Calculations on KHF$_{2}$ (potassium bifluoride) [#194] with r2SCAN yield a compression modulus of 25 GPa. Experimentally, KHF2 (I4/mcm) has a bulk modulus of 25.1 GPa (powder).
Calculations on NbMo8 [I4/mmm] with HSE06 (remark: doubtful: it includes the strain energy of another functional's geometry) yield a formation energy of -0.04 eV per atom.
With rVV10, we obtain for Li$_{7}$NbO$_{6}$ (lithium niobium oxide) [#146] a direction-averaged hole mass m$_{h}$ (harmonic mean) of 1.226 mₑ.
Calculations on BaSBr [C2/m] with PBEsol yield a formation energy of -1.80 eV per atom.
Calculations on D024 TiPt$_{3}$ (+0.5% biaxial strain in the (10-10) plane) with r2SCAN yield a calculated band gap of 0.00 eV.
Calculations on TlCrF6 [R-3] (+1.5% biaxial strain in the (0001) plane) with SevenNet-0 (machine-learned potential) yield an energy relative to the unstrained structure of 0.389 meV per atom and a direction-averaged in-plane stress σ$_{ip}$ (positive for tension) of 0.266 GPa.
Calculations on the Zr-Ti-Zn compound Zr$_{2}$Ti$_{2}$Zn [#65] with PBEsol yield a lowest ω$_{opt}$(Γ) (< 0 if imaginary) of 83.26 1/cm.
With BLYP, we obtain for H$_{4}$MnAs$_{3}$NS$_{6}$ [#146] (+1.5% biaxial strain in the (0001) plane) a max. atomic spin moment m$_{s}$ of 4.465 μB.